Calculated properties

[PBEsol] D1a Ni4Mo, -3% biaxial strain in the (001) plane: volume = 11.0 Å^3/atom [experiment: unstrained Ni4Mo (I4/m): volume 11.66 Å³/atom (diffraction)]
[PBEsol] Ba2SrSb2 (space group P-3m1): volume = 41.1 Å^3/atom
[PBEsol] triclinic NiK4Sb2S8 (space group P-1, #2): volume = 27.8 Å^3/atom
[r²SCAN-L] orthorhombic NbTi2Ge6 (space group C222, #21): volume = 16.0 Å^3/atom
[LDA+U] orthorhombic ordered Cd0.25Zn0.75S0.25Te0.75 (space group Amm2, #38): volume = 26.0 Å^3/atom
[PBEsol] orthorhombic ordered In0.25Al0.75N (space group Amm2, #38): volume = 11.6 Å^3/atom
[LDA] rhombohedral ordered Sn0.6Ge0.2Si0.2 (space group R3m, #160): volume = 28.7 Å^3/atom
[r²SCAN-L] Hg3Se2Te (space group P3m1): volume = 32.5 Å^3/atom